First-principles data

CdO, slab cut parallel to the (10-10) plane, t ≈ 13 Å, outermost O atoms replaced with S by DFT-HSE06 → ionisation energy 6.02 eV
IrBaO5(010) surface in #2, 11.6 Å thick film by HSE12s (remark: doubtful) → EA 5.55 eV
RbC2N2I3 in #59, tellurium on the iodine site (1-fold site), 1 out of 12 by vdW-DF2 → computed largest energy gap near the Fermi level 2.136 eV, computed HOMO-LUMO gap 0.323 eV
Sn2Pd6Te in #189, silver on the palladium site (13-fold site), 1 out of 18 by MACE-MPA-0 (machine-learned potential) → energy of substitution 0.74 eV
Co2RhHf3(110) surface in #123, 8.9 Å thick film by DFT-PBEsol → WF 4.06 eV
TiHfCd2O6 in #146 by DFT-HSE06 → computed Eg 4.65 eV
SnNbTi2(110) surface in #40, 10.7 Å thick film by DFT-HSE06 (remark: doubtful: it includes the strain energy of another functional's geometry) → surface energy per unit area 1.80 J m⁻²
NiSi in #59, cobalt on the silicon site, doped with 25% cobalt by DFT-PBEsol → density of states N(E) averaged over approximately EF ± 0.4 eV 0.795 states/eV per atom
Co4Fe4Pd3PtNi4 in C2/m by DFT-HSE06 (remark: doubtful: it includes the strain energy of another functional's geometry) → mixing enthalpy with respect to P2/m CoFePdNi and P2/m CoFePtNi -17.88 meV/atom
Sr3SiO in #62 by r2SCAN+D4 → computed Eg 0.55 eV; vs lab value: band gap = 0.84 eV (powder, diffuse reflectance)
SnNi2Se3 in P-3m1 by DFT-r2SCAN → average volume per atom 19.1 Å³ per atom
Ga2In3As2Sb3(11-20) surface in #160, 8.8 Å thick film by HISS → EA 3.74 eV
InSc6N7 in #148, neutral hydrogen at an interstitial site, supercell of 28 atoms by DFT-HSE06 → computed largest energy gap near the Fermi level 1.665 eV, computed HOMO-LUMO gap 0.000 eV
Sc4Ni3PtSe14 in R-3m by DFT-r2SCAN → ΔHf -0.93 eV per atom
Ni2MgAs(010) surface in #63, 4.8 Å thick film by PBEsol+DMFT → long-time d-shell moment in the paramagnet (maximum over sites) 0.051 μB, largest instantaneous d-electron local moment 0.923 μB, quasiparticle mass renormalization 1.202
AlAg2(010) surface in #11, 6.0 Å thick film by DFT-r2SCAN → surface energy per unit area 1.02 J m⁻²